Calculated properties

| compound | space group | case | theory | theoretical smallest direct gap [eV] | measured |
|---|---|---|---|---|---|
| hexagonal La$_2$O$_2$S | - | under 8 GPa | HSE06@PBE | 4.995 | - |
| NaSbF6 | Fm-3m | at 2.5 GPa | PBE0@PBE | 8.640 | - |
| ZnBeS$_2$ | P$\bar{4}$m2, tetragonal | +0.5% [100] uniaxial strain | PBE | 3.238 | - |
| 2H-AlN | - | +2% [11$\bar{2}$0] uniaxial strain | PBE | 3.910 | unstrained AlN (2H, P63mc): band gap 6.2 eV (direct) |
| wurtzite BeO | - | under biaxial strain of -0.5% in the (0001) plane | PBE | 7.538 | unstrained BeO (P63mc): band gap 10.6 eV |
| TiNiSn | F-43m | on the lattice of HfNiSn | PW91 | 1.136 | - |
| rock-salt AgBr | - | - | HSE06@PBE | 3.834 | AgBr (phase not stated): smallest direct gap 4.44 eV (4.2 K, exciton peak plus binding energy, optical absorption) |
| MoSi2-type Al$_2$Os | - | - | HSE06@PBE | 2.002 | - |
| rock-salt CaS | Fm-3m | -1.2% uniaxial strain along [001] | GW (G0W0 from PBE) | 4.915 | unstrained CaS (Fm-3m): smallest direct gap 5.3 eV |
| Be$_2$CaP$_2$ | P$\bar{3}$m1, trigonal | - | HSE06@PBE | 2.349 | - |
| BN | F$\bar{4}$3m, cubic | - | PBE0@PBE | 11.34 | BN (hexagonal (layered), P63/mmc): smallest direct gap 6.42 eV (film, 300 K, photocurrent excitation spectroscopy) |
| TlLiSe$_2$ | I$\bar{4}$2d, tetragonal | - | HSE06 | 1.693 | - |
| LiPN$_2$ | I$\bar{4}$2d, tetragonal | +2% [100] uniaxial strain | HSE06@PBE | 6.013 | - |
| ScGaN2 | P3m1 | - | PBE0 | 4.227 | - |
| BeCl$_2$ | P3$_1$21, trigonal | - | B3LYP | 8.509 | - |
| zinc-blende AlP | F-43m | +1% biaxial strain in the (001) plane | PBE | 3.082 | unstrained AlP (F-43m): smallest direct gap 3.6 eV (298 K) |
| HgNa$_2$O$_2$ | I4/mmm, tetragonal | under 2.5 GPa | HSE06@PBE | 3.082 | - |
| calcite-type ScBO$_3$ | R$\bar{3}$c, rhombohedral | under 3 GPa | HSE06 | 6.450 | - |
| HgMg$_2$SSe$_2$ | I$\bar{4}$m2, tetragonal | keeping the Cd$_2$HgSSe$_2$ lattice | HSE06@PBE | 1.799 | - |
| AlScYN$_3$ | P3m1, trigonal | - | r2SCAN | 1.957 | - |
| rock-salt BaTe | Fm$\bar{3}$m, cubic | - | GW (G0W0 from PBE) | 2.866 | - |
| Zn$_2$CaP$_2$ | P$\bar{3}$m1, trigonal | -1% [0001] uniaxial strain | HSE06@PBE | 1.833 | - |
| rock-salt LiF | - | under 4.5 GPa | GW (G0W0 from PBEsol) | 14.04 | LiF (Fm-3m) at ambient pressure: band gap 13.6 eV (direct, at zone centre) |
| LiI | P6$_3$mc, hexagonal | applied [11$\bar{2}$0]–[0001] shear of +3% | SCAN | 5.053 | LiI (P63mc): optical gap 6.12 eV (film, exciton spectrum) |